Simulation summary

1. Ag1 Br2 Cu1 (space group No. 160): HSEsol calculated band gap 1.89 eV
2. Pd2 Pt3 (space group No. 12): optB88-vdW calculated band gap 0.00 eV
3. barringerite (Fe2P): r2SCAN meta-GGA calculated band gap 0.00 eV; vs measured: band gap = 0 eV (metallic, no gap)
4. Al1 C1 Li1 (space group No. 216): DFT (PBEsol) calculated band gap 0.72 eV